With HSE06+BSE, we obtain for tetragonal O$_8$ScTaTi$_2$ (I$\bar{4}$m2) a refractive index at λ = 589 nm from the Bethe–Salpeter equation of 2.370.
With HSE06+BSE, we obtain for rhombohedral Be$_3$S$_2$Se$_2$Zn (R3m) (-4.5% biaxial strain in the (0001) plane) a refractive index at λ = 589 nm from the Bethe–Salpeter equation of 2.497.
In the lab, O2Zr (phase not stated) shows a refractive index of 2.2 (at 633 nm). With HSE06+BSE, we obtain for cotunnite-type O$_2$Zr a refractive index at λ = 589 nm from the Bethe–Salpeter equation of 2.456.
With HSE06+BSE, we obtain for rhombohedral AlLiS$_2$ (R$\bar{3}$m) (on the lattice of LiRhS2) a refractive index at λ = 589 nm from the Bethe–Salpeter equation of 2.558.
With HSE06+BSE, we obtain for Al2Hf2O7 (C2/m) a refractive index at λ = 589 nm from the Bethe–Salpeter equation of 2.017.
Calculations on monoclinic AlB$_2$N$_3$ (Cm) (+1% biaxial strain in the (001) plane) with HSE06+BSE yield a refractive index at λ = 589 nm from the Bethe–Salpeter equation of 2.333.
Experiment gives KO3Ta (Pm-3m) a refractive index of 2.24 (cubic, single crystal, at 623 nm). Calculations on cubic KO$_3$Ta (started as P4mm) with HSE06+BSE yield a refractive index at λ = 589 nm from the Bethe–Salpeter equation of 2.419.
With HSE06+BSE, we obtain for orthorhombic Mg$_2$O$_4$Sn (Pbam) a refractive index at λ = 589 nm from the Bethe–Salpeter equation of 1.939.
Calculations on GaAl3N4 (P3m1) (+2.4% uniaxial strain along [0001]) with HSE06+BSE yield a refractive index at λ = 589 nm from the Bethe–Salpeter equation of 2.246.
Calculations on orthorhombic HfO$_8$SiSn$_2$ (Cmmm) with HSE06+BSE yield a refractive index at λ = 589 nm from the Bethe–Salpeter equation of 2.000.
When unstrained AlLaO3 (R-3c) is measured, the refractive index is 2 (at 1240 nm, spectroscopic ellipsometry). Calculations on rhombohedral perovskite AlLaO$_3$ (+2.4% uniaxial strain along [1-100], other dimensions held) with HSE06+BSE yield a refractive index at λ = 589 nm from the Bethe–Salpeter equation of 2.151.
Calculations on monoclinic GaO$_4$Sb (P2/c) with HSE06+BSE yield a refractive index at λ = 589 nm from the Bethe–Salpeter equation of 2.105.
Calculations on InAlO3 (R-3) with HSE06+BSE yield a refractive index at λ = 589 nm from the Bethe–Salpeter equation of 2.073.
In experiments on AgBr (Fm-3m), the refractive index is 2.2 (mid-IR optics). Calculations on rock-salt AgBr (Fm$\bar{3}$m) with HSE06+BSE yield a refractive index at λ = 589 nm from the Bethe–Salpeter equation of 2.498.
Calculations on rhombohedral ordered Ba$_{0.5}$Sr$_{0.5}$HfO$_3$ (R3) with HSE06+BSE yield a refractive index at λ = 589 nm from the Bethe–Salpeter equation of 2.033.
With HSE06+BSE, we obtain for cubic AtClH$_8$N$_2$ (F$\bar{4}$3m) a refractive index at λ = 589 nm from the Bethe–Salpeter equation of 1.971.
Calculations on tetragonal ordered Mg$_{0.5}$Zn$_{0.5}$S (I$\bar{4}$2d) (+3% uniaxial strain along [110]) with HSE06+BSE yield a refractive index at λ = 589 nm from the Bethe–Salpeter equation of 2.356.
Calculations on cubic Al$_6$BGaN$_8$ (F$\bar{4}$3m) (at 6 GPa) with HSE06+BSE yield a refractive index at λ = 589 nm from the Bethe–Salpeter equation of 2.217.
Calculations on trigonal LaO$_6$PbSb (P312) (at 15 GPa) with G0W0+BSE yield a refractive index at λ = 589 nm from the Bethe–Salpeter equation of 1.980.
With G0W0+BSE, we obtain for ScInAlN3 (P3m1) (-1% biaxial strain in the (0001) plane) a refractive index at λ = 589 nm from the Bethe–Salpeter equation of 2.840.
Calculations on rhombohedral Al$_2$B$_3$N$_5$ (R3m) with HSE06+BSE yield a refractive index at λ = 589 nm from the Bethe–Salpeter equation of 2.146.
Calculations on Sr3SSe2 (Immm) with G0W0+BSE yield a refractive index at λ = 589 nm from the Bethe–Salpeter equation of 2.288.
In the lab, unstrained AsB (zincblende, F-43m) shows a refractive index of 3.04 (at 908 nm). Calculations on zinc-blende AsB (+2% uniaxial strain along [001], other dimensions held) with G0W0+BSE yield a refractive index at λ = 589 nm from the Bethe–Salpeter equation of 3.398.
Calculations on triclinic ordered CaHf$_{0.5}$Zr$_{0.5}$GeO$_5$ (P$\bar{1}$) with HSE06+BSE yield a refractive index at λ = 589 nm from the Bethe–Salpeter equation of 1.993.